Task: estimate the r2SCAN+D3(BJ) result for Pt2TeSe3 [P2/m] (+2% biaxial strain in the (001) plane, other dimensions held).
Answer: energy difference ΔE with respect to the unstrained lattice 12.18 meV per atom and average in-plane stress (tensile positive) 4.319 GPa

Task: estimate the revTPSS result for scandium(III) selenide [Pnma, orthorhombic] ((100) in-plane biaxial strain of +1%).
Answer: me* 0.73 m₀

Q: What does PBEsol give for α-magnesium (+2% biaxial strain parallel to (0001), zero out-of-plane strain)?
A: The average distance from each atom to its closest neighbor is 3.169 Å, the shortest bond length from Mg to its first coordination sphere is 3.169 Å and the longest center-to-vertex distance in the Mg coordination polyhedron is 3.252 Å.

Task: estimate the rigid-ion Morse (force field) result for tetragonal perovskite barium titanate (uniaxial [001] strain of -0.5%) (remark: doubtful).
Answer: energy difference ΔE with respect to the unstrained lattice 0.134 meV per atom and uniaxial normal stress (compression negative) -0.672 GPa

Q: What does vdW-DF-cx give for Ti3NbSi4 [Pm, monoclinic]?
A: The atomic volume is 14.9 Å3/atom.

Q: What does MACE-MPA-0+D3(BJ) (machine-learned potential) give for RbKCu2O4 [Amm2] (+1.6% biaxial strain in the (001) plane, other dimensions held) (remark: doubtful: it relaxed to a cell whose proportions differ from the given one's by over 8%)?
A: The energy difference ΔE with respect to the unstrained lattice is 3.275 meV per atom and the average in-plane stress (tensile positive) is 1.754 GPa.

Task: estimate the r²SCAN result for TaSiCSn [P3m1, trigonal].
Answer: electronic DOS in a window of about ±0.4 eV centered on the Fermi energy 0.518 states/eV per atom

Q: What does RPBE give for KAgTe [P4/nmm]?
A: The harmonic mean of the directional hole effective masses is 0.368 m₀.

Task: estimate the PBEsol result for AlScY6N8 [C2/m, monoclinic] (uniaxial [001] strain of -2%).
Answer: longest center-to-vertex distance in the Al coordination polyhedron 2.251 Å and avg. transverse strain εT 0.492 %

Q: What does PBEsol give for Ag3Ni2Sr [P6/mmm, hexagonal] ((0001) in-plane biaxial strain of +1%) (remark: doubtful)?
A: The electronic DOS in a window of about ±0.2 eV centered on the Fermi energy is 0.568 states/eV per atom.

Q: What does LDA give for tungsten triselenide [Cmcm, orthorhombic]?
A: The atomic volume is 30.1 Å3/atom.

Q: What does r²SCAN give for anatase-type ZrO2 [I41/amd] (remark: without LO-TO splitting)?
A: The highest optical phonon frequency at Γ is 617 cm⁻¹.
As measured, ZrO2 (monoclinic, P21/c) has a highest zone-centre phonon of 753 cm⁻¹ (powder, Raman spectroscopy).

Task: estimate the SevenNet-0+D3(BJ) (machine-learned potential) result for SnTiO4 [Cmmm, orthorhombic] (in the GeSnO4 lattice) (remark: without LO-TO splitting).
Answer: highest optical phonon frequency at Γ 810 cm⁻¹

Task: estimate the HSE06 result for perovskite potassium nickel trifluoride.
Answer: calculated band gap 6.20 eV
When it is measured, the band gap is 6.2 eV (cubic perovskite, approximate value).

Task: estimate the PBE result for wurtzite gallium phosphide [P6_3mc, hexagonal] (-1.5% biaxial strain parallel to (0001), zero out-of-plane strain).
Answer: harmonic mean of the directional hole effective masses 0.258 m₀, energy difference ΔE with respect to the unstrained lattice 5.991 meV per atom and average in-plane stress (tensile positive) -3.173 GPa
When unstrained GaP (sphalerite, F-43m) is measured, the hole mass is 0.67 m_e.

Task: estimate the PET-OMAD-S (machine-learned potential) result for NbBiBa2O6 [P4/mmm, tetragonal] (pressure: 4 GPa).
Answer: atomic volume 15.1 Å3/atom